Computed values

When MgMnPt2 [Pmmm, orthorhombic] (P = 4.5 GPa) is calculated with PBEsol+DMFT, the calculated band gap is 0.00 eV. We ran DSH on Mo3SSe4Te [Cm, monoclinic] ((100)-plane biaxial strain: -3.6%, cell clamped out of plane) and found that its calculated band gap is 1.21 eV. We ran PBEsol on InPS3 [Immm, orthorhombic] and found that its calculated band gap is 1.10 eV. Experimentally, Cu2CdGeSe4 (I-42m) has a band gap of 1.2 eV (tetragonal stannite, single crystal, 300 K, optical absorption). When stannite Cu2CdGeSe4 [I-42m, tetragonal] is calculated with HSE06, the calculated band gap is 0.87 eV. When Li2HgSiS2Se2 [C2, monoclinic] is calculated with PBEsol, the calculated band gap is 1.50 eV. We ran HSE12s on ordered SnHg2Se2.5Te0.5 [P3m1, trigonal] and found that its calculated band gap is 0.00 eV. When NiCu3In2 [P-3m1, trigonal] ((10-10) plane strained biaxially by +1.2%) is calculated with r2SCAN, the calculated band gap is 0.00 eV. When ordered Cs0.5K0.5LiTe [P-3m1, trigonal] is calculated with PBEsol, the calculated band gap is 2.40 eV. We ran LDA on L21 MnRh2Al and found that its calculated band gap is 0.00 eV. When Cu3AuSn4Sb4 [P-43m, cubic] is calculated with HSE06, the calculated band gap is 0.00 eV. We ran HSE06 on ordered HgS0.5Se0.25Te0.25 [Cm, monoclinic] (in the Pb4S2SeTe lattice) and found that its calculated band gap is 0.00 eV. When YbIn2Sb2 [P-3m1] (on the lattice of YbCd2Sb2) is calculated with HSE06, the calculated band gap is 0.00 eV.